Task: estimate the DFT (PBEsol) result for strontium peroxide (space group I4/mmm) (at 4 GPa).
Answer: average volume per atom 13 Å³ per atom
As measured, SrO2 (I4/mmm) at ambient pressure has a volume of 13.76 Å³/atom (diffraction).

Q: What does DFT (r2SCAN) give for a sheet of Ga2Se2Te (remark: doubtful)?
A: The electron work function is 5.5 eV.

Task: estimate the PET-OMAD-S (machine-learned potential) result for Zn₅Y (space group P6/mmm).
Answer: average volume per atom 16 Å³ per atom
In experiments on it, the volume is 17.00 Å³/atom (diffraction).

Q: What does PBE+D3(BJ) give for an atomically thin sheet of AlCuAsI (ε_biax = +4.8% in plane) (remark: doubtful)?
A: The energy relative to the unstrained structure is 14.13 meV/atom.

Task: estimate the hybrid DFT (HSE06) result for LaLuSc2O6 (space group P-3m1) (+1% biaxial strain in the (0001) plane).
Answer: calculated minimum direct energy gap 4.823 eV

Q: What does DFT (r2SCAN) give for SRO (space group I4/mcm) (biaxial ε_∥ = +1%, (110) plane)?
A: The calculated electronic band gap is 0.0 eV.
Experimentally, unstrained SrRuO3 (Pnma) has a band gap of 0 eV (a metal, no gap).

Q: What does DFT (PBE) give for Al₇GaN₈ (space group P3m1) (biaxial ε_∥ = -2.25%, (0001) plane)?
A: The average volume per atom is 10 Å³ per atom.

Q: What does DFT (PBEsol) give for Mg2Zn3CdO6 (space group Cm) (-3% uniaxial strain along [010])?
A: The cell parameter a is 12.16 Å, the b lattice parameter is 3.203 Å, the length of lattice vector c is 7.889 Å, the density ρ is 5.055 g cm⁻³, the ⟨d_NN⟩ is 1.980 Å and the shortest Cd–X distance (X in the first shell) is 2.152 Å.

Task: estimate the rigid-ion Morse (force field) result for SnGeSi₄O₁₂ (space group C2) (biaxial ε_∥ = -1.6%, (001) plane).
Answer: energy relative to the unstrained structure 1.617 meV/atom and mean in-plane stress σ_∥ (positive = tensile) -1.154 GPa

Q: What does PET-MAD-S 1.6 (machine-learned potential) give for AuCs₂SbCl₆ (space group P4/mmm)?
A: The bulk modulus B is 23 GPa.

Q: What does PET-OMAD-S (machine-learned potential) give for MoW₂Si₆ (space group C222) (biaxial ε_∥ = +2%, (001) plane)?
A: The lowest optical-branch frequency at the BZ center (negative for an imaginary mode) is 141.7 cm⁻¹.

Task: estimate the MACE-MPA-0+D3(BJ) (machine-learned potential) result for GaIn₇Te₄Se₄ (space group Pm).
Answer: average volume per atom 32 Å³ per atom

Q: What does mBJ give for ZnCd₄S₃Se₂ (space group R3m) (biaxial ε_∥ = +2.4%, (0001) plane)?
A: The directionally averaged hole effective mass (harmonic mean) is 0.588 m_0.

Task: estimate the DFT (PBEsol) result for Tl2MnGeTe4 (space group I-42m) (-1.2% biaxial strain in the (001) plane).
Answer: cell parameter a 8.187 Å, length of lattice vector c 6.832 Å, density ρ 7.592 g cm⁻³, ⟨d_NN⟩ 2.837 Å, shortest Mn–X distance (X in the first shell) 2.698 Å and maximum first-shell Mn–neighbour separation r_max 2.698 Å
In experiments on unstrained Tl2MnGeTe4 (I-42m), a = 8.399, c = 6.963 Å.

Task: estimate the DFT (PBEsol) result for α-PbO2-type tin dioxide (biaxial ε_∥ = +1%, (010) plane).
Answer: maximum first-shell O–neighbour separation r_max 2.115 Å and ε_zz (z normal to the (010) plane) -0.946 %

Task: estimate the DFT (r2SCAN) result for Cu₂Ni (space group Fm-3m).
Answer: polycrystalline longitudinal elastic wave velocity v_l 4.237 km/s, transverse elastic wave velocity in the polycrystal 0.670 km/s and Debye temperature Θ_D from the average sound velocity 96.62 K

Q: What does PET-OMat-S (machine-learned potential) give for Fe₃MnGe₈ (space group C222) (-2% strain applied along the [010] axis)?
A: The average volume per atom is 14 Å³ per atom.

Task: estimate the HSE06@PBE result for an atomically thin sheet of gallium selenide.
Answer: calculated electronic band gap 3.0 eV

Q: What does PET-OMAD-S (machine-learned potential) give for SnIn₂CdSb₄ (space group Cm) (biaxial ε_∥ = +0.75%, (001) plane)?
A: The average volume per atom is 35 Å³ per atom.

Task: estimate the DFT (r2SCAN) result for an atomically thin sheet of MoWSe₄.
Answer: calculated minimum direct energy gap 1.557 eV

Q: What does DFT (PBEsol) give for Fe2PtPd (space group I4/mmm)?
A: The enthalpy of formation is -0.1 eV per atom.

Task: estimate the GW (G₀W₀@PBE) result for Ge₂SSe (space group P2₁/m) (-2.4% strain applied along the [100] axis).
Answer: calculated minimum direct energy gap 1.331 eV
When unstrained Ge2SSe (alloy, Pnma) is measured, the smallest direct gap is 1.38 eV (polarised absorption and photoreflectance).

Task: estimate the B3LYP result for Pb2SnCd2S5 (space group R3m).
Answer: calculated minimum direct energy gap 1.544 eV

Task: estimate the DFT (PBE) result for rhombohedral aluminum carbide (biaxial ε_∥ = +4.5%, (0001) plane).
Answer: directionally averaged hole effective mass (harmonic mean) 0.642 m_0, energy relative to the unstrained structure 54.40 meV/atom and mean in-plane stress σ_∥ (positive = tensile) 15.15 GPa

Task: estimate the rVV10 result for CuSnO₂ (space group Cm).
Answer: N(E_F) 0.268 states/eV per atom

Task: estimate the DFT (PBE) result for NbTiGe₂Si₂ (space group C2) (biaxial ε_∥ = -1.6%, (100) plane).
Answer: DOS within ~0.2 eV of E_F 0.283 states/eV per atom, energy relative to the unstrained structure 8.602 meV/atom and mean in-plane stress σ_∥ (positive = tensile) -5.636 GPa

Q: What does GFN1-xTB (tight binding) give for SnSi₃ (space group P3m1) (+1.6% strain applied along the [11-20] axis)?
A: The lowest optical-branch frequency at the BZ center (negative for an imaginary mode) is 54.65 cm⁻¹.

Task: estimate the DFT (PBEsol) result for C15 Ni₂Hf (space group Fd-3m).
Answer: lowest optical-branch frequency at the BZ center (negative for an imaginary mode) 88.04 cm⁻¹

Q: What does DFT (PBE) give for BaNi4Sn2 (space group I4/mcm)?
A: The enthalpy of formation is -0.3 eV per atom.

Task: estimate the DFT (r2SCAN) result for Ga₆PAs₅ (space group P3m1) (constrained to the Al₆PAs₅ lattice).
Answer: directionally averaged hole effective mass (harmonic mean) 0.134 m_0

Task: estimate the DFT (PBEsol) result for In₂B₂P₃As (space group Pmm2).
Answer: maximum first-shell In–neighbour separation r_max 2.559 Å

Q: What does PBE+D3 give for luzonite-type Ga₃AlAs₄?
A: The directionally averaged hole effective mass (harmonic mean) is 0.077 m_0.